Calculated properties

According to BLYP, substitutional sulfur on the nitrogen site (SN) in Ba3FeN3 (space group P6_3/m) (1 out of 12) has a density of states N(E) averaged over approximately E_F ± 0.4 eV of 0.387 states/eV per atom, a spin polarisation in the vicinity of the Fermi level of 2.36 %, a net spin magnetisation per cell of 1.062 μB and a largest atomic spin magnetic moment of 1.472 μB. At the r²SCAN level, La5YIn6 (space group C2/m) shows a density of states N(E) averaged over approximately E_F ± 0.4 eV of 0.620 states/eV per atom. According to r²SCAN, the neutral rhodium vacancy (VRh) (site 1 of 3) in Sc6Rh5Ge (space group Immm) (calculated in a cell of 24 atoms) has a density of states N(E) averaged over approximately E_F ± 0.4 eV of 0.473 states/eV per atom. According to LDA, UAs (space group Fm-3m) has a density of states N(E) averaged over approximately E_F ± 0.4 eV of 3.040 states/eV per atom, a spin polarisation in the vicinity of the Fermi level of 69.22 % and a largest atomic spin magnetic moment of 1.747 μB. As measured, UAs (Fm-3m) has an ordered moment of 2.2 μB (for U). At the OFR2 level, a neutral Pt-on-Y antisite in Y2PtPd5 (space group Pbam) (32-atom cell) shows a density of states N(E) averaged over approximately E_F ± 0.4 eV of 0.682 states/eV per atom. At the HISS level, Ta5Mo4 (space group P-3m1) shows a density of states N(E) averaged over approximately E_F ± 0.4 eV of 0.642 states/eV per atom. At the GGA-PBEsol level, SrNi4In2 (space group I4/mcm) shows a density of states N(E) averaged over approximately E_F ± 0.4 eV of 0.899 states/eV per atom. At the GGA-PBEsol level, substitutional gallium on the aluminum site (GaAl) in C11b Cr2Al (1 out of 9) (remark: doubtful: the average over energy may be far from the value at the Fermi level itself, and can even change the other way) shows a density of states N(E) averaged over approximately E_F ± 0.4 eV of 0.777 states/eV per atom. According to GGA-PBEsol, a neutral gold interstitial (Au_i) in ZrAuGe2 (space group C2/m) (calculated in a cell of 32 atoms) has a density of states N(E) averaged over approximately E_F ± 0.4 eV of 0.398 states/eV per atom. At the SOGGA level, the neutral gold vacancy (VAu) (site 2 of 2) in YPtAu2 (space group I-4m2) (calculated in a cell of 36 atoms) shows a density of states N(E) averaged over approximately E_F ± 0.4 eV of 0.349 states/eV per atom. At the HSE level, Ni2AuCuSn4 (space group P-3m1) shows a density of states N(E) averaged over approximately E_F ± 0.4 eV of 0.323 states/eV per atom. At the LDA level, a neutral Sc-on-Ga antisite (next to 5 Fe, 5 Ga and 2 Sc) in ScFe5Ga7 (space group Cm) (26-atom cell) shows a density of states N(E) averaged over approximately E_F ± 0.4 eV of 0.629 states/eV per atom, a spin polarisation in the vicinity of the Fermi level of -18.68 %, a net spin magnetisation per cell of 17.98 μB and a largest atomic spin magnetic moment of 2.364 μB. According to optB88-vdW, Au2In2SnSb (space group P-4m2) has a density of states N(E) averaged over approximately E_F ± 0.4 eV of 0.419 states/eV per atom. At the r2SCAN+SOC level, Sr3Au2Rh2Ge4 (space group C2/m) shows a density of states N(E) averaged over approximately E_F ± 0.4 eV of 0.432 states/eV per atom. According to r²SCAN, substitutional silver on the nickel site (AgNi) (site 1 of 4) in Fe6PtPdNi4 (space group P4mm) (25% Ag doping) has a density of states N(E) averaged over approximately E_F ± 0.4 eV of 0.698 states/eV per atom, a spin polarisation in the vicinity of the Fermi level of -59.14 %, a net spin magnetisation per cell of 20.78 μB and a largest atomic spin magnetic moment of 3.114 μB. According to OFR2, Mg15Si (space group P-6m2) has a density of states N(E) averaged over approximately E_F ± 0.4 eV of 0.397 states/eV per atom. According to GGA-PBEsol, scandium at a substitutional site (ScSb) in rhombohedral Sb (space group R-3m) (3.12% Sc doping) has a density of states N(E) averaged over approximately E_F ± 0.4 eV of 0.278 states/eV per atom. According to SCAN+rVV10, substitutional fluorine on the nitrogen site (FN) in delta′-Ti2N (1 out of 10) has a density of states N(E) averaged over approximately E_F ± 0.4 eV of 0.513 states/eV per atom. According to OFR2, ordered NbMoS3.5Se0.5 (space group Cm) has a density of states N(E) averaged over approximately E_F ± 0.4 eV of 0.512 states/eV per atom. According to r2SCAN+rVV10, VCr2Pt8 (space group Immm) has a density of states N(E) averaged over approximately E_F ± 0.4 eV of 0.685 states/eV per atom, a spin polarisation in the vicinity of the Fermi level of 15.18 % and a largest atomic spin magnetic moment of 2.995 μB. According to HISS, NiAgAl2 (space group P4/mmm) has a density of states N(E) averaged over approximately E_F ± 0.4 eV of 0.183 states/eV per atom. According to GGA-PBEsol, Sn substituting for Fe in L10 FePt (space group P4/mmm) (1 in 16) has a density of states N(E) averaged over approximately E_F ± 0.4 eV of 0.743 states/eV per atom, a spin polarisation in the vicinity of the Fermi level of -37.36 %, a net spin magnetisation per cell of 48.31 μB and a largest atomic spin magnetic moment of 2.941 μB. At the BEEF-vdW level, substitutional manganese on the vanadium site (Mn_V) (site 1 of 4) in TiV8Mo3 (space group P3m1) (1 out of 24) shows a density of states N(E) averaged over approximately E_F ± 0.4 eV of 0.849 states/eV per atom. At the HSE level, ordered Ba2.5Sr0.5Zn3Ga (space group P1) (middle dopant pair) shows a density of states N(E) averaged over approximately E_F ± 0.4 eV of 0.692 states/eV per atom. According to r2SCAN+rVV10, Au substituting for Ni (next to 4 Mo and 8 Pt) in MoPt4Ni3 (space group C2/m) (1 in 12) has a density of states N(E) averaged over approximately E_F ± 0.4 eV of 1.004 states/eV per atom, a spin polarisation in the vicinity of the Fermi level of -26.83 %, a net spin magnetisation per cell of 13.57 μB and a largest atomic spin magnetic moment of 1.072 μB. According to HSE, MgCu2SnTe4 (space group P-42m) (remark: doubtful: the average over energy may be far from the value at the Fermi level itself, and can even change the other way) has a density of states N(E) averaged over approximately E_F ± 0.4 eV of 0.092 states/eV per atom. At the HSE level, AgIn3Sn2S8 (space group R3m) (remark: doubtful: the average over energy may be far from the value at the Fermi level itself, and can even change the other way) shows a density of states N(E) averaged over approximately E_F ± 0.4 eV of 0.042 states/eV per atom. According to MS-PBEl, substitutional indium on the tantalum site (InTa) in TaRe3S4Te4 (space group R3m) (1 out of 4) has a density of states N(E) averaged over approximately E_F ± 0.4 eV of 0.379 states/eV per atom. According to HSE, Hf2ZrIrAu2Al3 (space group Amm2) has a density of states N(E) averaged over approximately E_F ± 0.4 eV of 0.403 states/eV per atom. According to GGA-PBEsol, substitutional lead on the aluminum site (PbAl) in Ti4AlCN2 (space group P6_3/mmc) (12.5% Pb doping) has a density of states N(E) averaged over approximately E_F ± 0.4 eV of 0.402 states/eV per atom. According to HISS, substitutional antimony on the titanium site (SbTi) in Ti2AlN (space group P6_3/mmc) (1 out of 16) has a density of states N(E) averaged over approximately E_F ± 0.4 eV of 0.318 states/eV per atom. At the WC level, W2NbGe2Si4 (space group Fmm2) shows a density of states N(E) averaged over approximately E_F ± 0.4 eV of 0.263 states/eV per atom.